formula & space group & case & theory & computed bandgap energy [eV] & experiment \\
\hline
TaRuIrRh & #47 & - & LAK & 0.0 & - \\
chromium diboride & #166 & in the MoB2 lattice & LDA & 0.0 & unstrained CrB2 (P6/mmm): band gap = 0 eV (a metal, no gap) \\